cubic Cd2 Ni3 P6 Si3 [I-43m] / DFT-PBE / largest spin moment on one atom 0.000 μB
orthorhombic Fe1 Mg1 Mn1 O4 [Pmn21] / PBE+U / largest spin moment on one atom 4.260 μB
orthorhombic Al1 O6 Sb2 Ti1 [Pmm2], pressurized to 7.5 GPa / HSEsol / largest spin moment on one atom 0.694 μB
Cl2 Cu1, 2D slab, under an in-plane biaxial strain of +2% / HSEsol / largest spin moment on one atom 0.603 μB
orthorhombic B4 Ni1 Y3 [Immm] / DFT-PBE / largest spin moment on one atom 0.000 μB
monoclinic Cl1 Mn2 P1 [Cm] / DFT-r2SCAN / largest spin moment on one atom 3.953 μB
ZrTiCl6 [P-31m] / DFT-HSE06 / largest spin moment on one atom 0.012 μB
orthorhombic Mn2 O5 Sr2 [Pbam], +1.5% biaxial strain parallel to (010), zero out-of-plane strain / DFT-r2SCAN (remark: not the ground state) / largest spin moment on one atom 3.657 μB / energy relative to the unstrained cell 4.734 meV/atom / mean in-plane stress, positive in tension 4.272 GPa; vs measured: Mn2 O5 Sr2 (Pbam): ordered moment = 3.44 μB (for Mn, at 20 K, by neutron diffraction, on a powder)